an optimally tuned hybrid (PBE-based) gives Li₂CuSb (space group F4̄3m, cubic) a tuned share of exact exchange at short range of 22.6 % and a spread of the Wannier function that it's tuned on of 4.29 Å².
r2SCAN+U with independent particles and r2SCAN+U's gap, at 589 nm predicts that Rb₂BaCr₂O₈ (space group R3̄m, rhombohedral) has a birefringence at 589 nm, if that lies below the direct gap of 0.022 and a refractive index at 589 nm, if that lies below the direct gap of 2.14.
Meep, on r2SCAN gives Sc₂N (space group R3̄m, rhombohedral) a wire-grid extinction ratio at 365 nm of 12.4 dB and a wire-grid transmittance at 365 nm of 66 %.
r2SCAN+U gives Mg₂MnWO₆ (space group R3, rhombohedral) a density of 5.86 g/cm³ and an energy above competing phases of 17 meV/atom.
r2SCANh predicts that Sm₃AuO₆ (space group P1̄, triclinic) (remark: 4f levels left out) has a calculated least direct gap of 3.19 eV and a calculated band gap with spin-orbit coupling of 3.15 eV.
r2SCANh gives Bi(N₃)₃ (space group P1̄, triclinic) a static dielectric constant of 13.
r2SCAN+U, Reuss's bound at 300 K predicts that CdNiF6 (space group R-3) has a Reuss bulk modulus at 300 K by r2SCAN+U of 30.3 GPa.
DFT (r2SCAN) predicts that Th₂CI₃ (space group Ibam, orthorhombic) has a magnetic moment of 0.0 μB per atom.
revTPSS gives Nb2Co21B6 (space group Fm-3m) a largest atomic moment of 1.68 μB, a magnetisation of 0.82 T, a size of the spin polarisation at Fermi level of 39 % and a lead of parallel spins over the best other order of 15 meV per magnetic atom.
DFT (r2SCAN) predicts that NaBaNb₂O₆ (space group P4/mmm, tetragonal) has a formation energy of -2.9 eV per atom.
DFT (r2SCAN) predicts that Sc₂InN (space group P6₃/mmc, hexagonal) has a spin polarisation of the current, negative for the minority spin of 0.00 %, a lowest plasma frequency of any direction of 1.88 eV, a highest plasma frequency of any direction of 5.04 eV, a resistivity times mean free path of 13.6 10⁻¹⁶ Ω m², a resistivity times mean free path, along the best axis of 9.9 10⁻¹⁶ Ω m² and a resistivity times mean free path, along the worst axis of 53.7 10⁻¹⁶ Ω m².
perturbation theory (r2SCAN) predicts that 15R-ZnS (space group R3m, rhombohedral) has an electronic permittivity, as AMSET was given it of 5.4.
DFT (r2SCAN) predicts that the (001) surface plane of Ca₃In₂O₆ (space group Pmc2₁, orthorhombic) has a surface energy of 1.3 J/m².
DFT (r2SCAN) gives PbSc₃N₂ (space group P6₃/mmc, hexagonal) a bulk modulus of 131 GPa.
AMSET without the carriers' screening of phonons (r2SCAN's bands fitted to HSE06's, with spin-orbit coupling) gives CdGaSbTe (space group Pmn2₁, orthorhombic) (temperature: 300, bands: hse06, carriers: electrons, doping: 19) a Seebeck coefficient with 10¹⁹ electrons per cm³ at 300 K by AMSET of -53 μV/K, a peak power factor with electrons at 300 K by AMSET of 6.3 μW/(cm K²), a peak power factor with electrons at 300 K by AMSET along the best axis of 6.8 μW/(cm K²), a ratio of the best axis's peak power factor with electrons at 300 K by AMSET to the worst axis's at that doping of 1.1 and a peak figure of merit with electrons at 300 K for an assumed lattice of 0.17.
DFT (r2SCAN) gives the (011) surface plane of Pb₃SiO₈ (space group Immm, orthorhombic) a surface energy of 0.6 J/m².
DFT (r2SCAN) predicts that the (310) surface plane of Pd₅Se₂ (space group C2/c, monoclinic) has a work function of 5.1 eV.
DFT (r2SCAN) predicts that Li₅Cu(PO₄)₂ (space group Pm, monoclinic) has a lattice thermal conductivity along a at 300 K by the Boltzmann equation in r2SCAN of 3.69 W/(m K), a lattice thermal conductivity along b at 300 K by the Boltzmann equation in r2SCAN of 3.16 W/(m K), a lattice thermal conductivity along c at 300 K by the Boltzmann equation in r2SCAN of 2.76 W/(m K), a free path beyond which half of the heat is carried at 300 K by the Boltzmann equation in r2SCAN of 16.6 nm, a mean lattice thermal conductivity with one isotope of each element at 300 K by the Boltzmann equation in r2SCAN of 3.25 W/(m K) and a share of the heat-carrying phonons' scattering that is by four-phonon collisions at 300 K by the Boltzmann equation in r2SCAN of 15.1 %.
DFT (r2SCAN) predicts that Sc₂AlB₂ (space group Cmmm, orthorhombic) has a density of 3.42 g/cm³, an energy above competing phases of 41 meV/atom, a cohesive energy of 5.49 eV/atom and a states at Fermi level of 0.26 per eV per atom.
r2SCAN+rVV10 gives SiAs₄Se₈ (space group C2, monoclinic) a shear modulus of 4 GPa and a Young's modulus of 11 GPa.
DFT (r2SCAN) predicts that Hf4ON (space group P21/c) has a coherence length without defects in r2SCAN of 905 nm, a London penetration depth without defects in r2SCAN of 73 nm, a product of λ and the phonons' mean square energy in r2SCAN of 369 meV² and a logarithmic mean energy of the phonons that couple in r2SCAN of 20.0 meV.
DFT (r2SCAN) gives Mg4Nb2O9 (space group P-3c1) a lattice thermal conductivity in its best direction at 300 K by the Boltzmann equation in r2SCAN of 7.99 W/(m K).
r2SCAN+rVV10 gives In₅SnSb₃Te (space group P1, triclinic) a free path beyond which half of the heat is carried at 300 K by the Boltzmann equation in r2SCAN of 158.5 nm, a share of the heat-carrying phonons' scattering that is by four-phonon collisions at 300 K by the Boltzmann equation in r2SCAN of 18.5 % and a rise in the lattice thermal conductivity in r2SCAN with dispersion forces at 300 K with one isotope of each element of 0.46 %.
PBEsol, with HSE06's band energies gives ordered Sc₀.₅Al₀.₅N (space group Pmc2₁, orthorhombic) a size of the Seebeck coefficient with 10¹⁸ electrons per cm³, by that model of 460 μV/K and an electrons' density-of-states mass on HSE06's bands of 0.82 mₑ.
DFT (r2SCAN) gives the (102) surface plane of LiAgGa₂Te₄ (space group I4̄, tetragonal) a surface energy of 0.3 J/m².
Meep, on r2SCAN+U with the gap of HSE06 predicts that Gd₃CuO₆ (space group P1̄, triclinic) (gap: HSE06, wavelength: 419, period: 114, width: 34, height: 172) has a wire grid's extinction ratio at 419 nm of 8.1 dB and a wire grid's transmittance at 419 nm of 81 %.
DFT (r2SCAN) predicts that ordered Mg₀.₄Cd₀.₆Se (space group Cmc2₁, orthorhombic) has a shear modulus of 16 GPa and a Young's modulus of 43 GPa.
r2SCAN+U predicts that Fe₃P₆O₂₀ (space group C222₁, orthorhombic) has a free path beyond which half of the heat is carried at 300 K by the Boltzmann equation in r2SCAN+U of 4.0 nm and a share of the heat-carrying phonons' scattering that is by four-phonon collisions at 300 K by the Boltzmann equation in r2SCAN+U of 31.0 %.
r2SCAN+rVV10 predicts that AgCuSnTe₃ (space group P2₁/m, monoclinic) has a shear modulus of 11 GPa and a Young's modulus of 31 GPa.
r2SCAN+rVV10 predicts that CsRh₂As₂ (space group I4/mmm, tetragonal) has a magnetic moment of 0.0 μB per atom.
DFT (r2SCAN) predicts that Sc₂ZrN₃ (space group P3̄m1, trigonal) has a phonon-limited resistivity at 300 K along the best direction in r2SCAN, with any correction for spin-orbit coupling of 14.93 μΩ cm.
r2SCAN+rVV10 gives CsNdZnTe₃ (space group Cmcm, orthorhombic) a volume of 37 Å³ per atom. When CsNdZnTe3 (Cmcm) is measured, the volume is 36.83 Å³/atom (153 K, diffraction).